First-principles data

r2SCAN predicts that ordered NbSn1.5Ge0.5 [Fdd2] (uniaxial [001] strain of +1.2%) has a volume of 21 Å3/atom.

PET-OMat-S (machine-learned potential) gives orthorhombic SrZrO3 [Pnma] ((100) plane strained biaxially by +2%) a volume of 15 Å3/atom. Experimentally, unstrained SrZrO3 (Pnma) has a volume of 13.79 Å³/atom (diffraction).

PBEsol gives ordered Al0.5In0.5 [Pmmn] a volume of 22 Å3/atom.

r2SCAN+SOC gives Nb2NiBi [P21/m] ((010) plane strained biaxially by -0.5%) a volume of 18 Å3/atom.

r2SCAN+D3(BJ) predicts that Se [C2/m] has a volume of 22 Å3/atom. Measurements on Se (P21/c) find a volume of 30.28 Å³/atom (diffraction).

LDA gives zinc-blende CdS [F-43m] (+2% uniaxial strain along [110]) a volume of 24 Å3/atom. Experimentally, unstrained CdS (F-43m) has a volume of 24.81 Å³/atom (diffraction).

rVV10 gives Ni6AlGaSi4 [P6/mmm] a volume of 14 Å3/atom.

HSE06 predicts that RbZn2I5 [C2] has a volume of 44 Å3/atom.

PET-OMat-S (machine-learned potential) gives CoCuBi [F-43m] a volume of 19 Å3/atom.

r2SCAN predicts that EuAuBi [P63/mmc] has a volume of 28 Å3/atom.

PET-OMAD-S (machine-learned potential) predicts that BaSr2Ti3O9 [P4/mmm] has a volume of 12 Å3/atom.

LDA predicts that C5H4N2O2 [P21/m] (under 4 GPa pressure) has a volume of 8 Å3/atom. In experiments on C5H4N2O2 (P21/m) at ambient pressure, the volume is 10.17 Å³/atom (293 K, diffraction).

r2SCAN gives Hf2Ge [I4/mcm] (-0.8% biaxial strain in the (110) plane) a volume of 19 Å3/atom.

HSE06 predicts that LiCd2InSe4 [I-42m] has a volume of 28 Å3/atom.

PBEsol gives B-Ta2O5 [C2/c] a volume of 12 Å3/atom. In experiments on Ta2O5 (Pmmm), the volume is 12.73 Å³/atom (diffraction).

r2SCAN gives SrAl2TiO6 [R32] a volume of 10 Å3/atom.

SevenNet-0 (machine-learned potential) gives CoRu2Sb [Fm-3m] a volume of 15 Å3/atom.

PBEsol predicts that Co3Ni2 [P4/mmm] has a volume of 10 Å3/atom.

r2SCAN gives V2FePt9 [P4/mmm] a volume of 15 Å3/atom.

rVV10 predicts that V2MoSe6 [P1] (Cm configuration) has a volume of 21 Å3/atom.

PBEsol gives La4Pt2Pd2As3P [C2] ((001) plane strained biaxially by -2%) a volume of 21 Å3/atom.

r2SCAN predicts that HfW4Si3C8 [P3m1] ((0001) plane strained biaxially by +1.5%) has a volume of 13 Å3/atom.

r2SCAN gives Ti7CoCu8 [Pmm2] (uniaxial [001] strain of +3%) a volume of 14 Å3/atom.

r2SCAN gives ZrTi2Pt3Si3 [P3m1] a volume of 18 Å3/atom.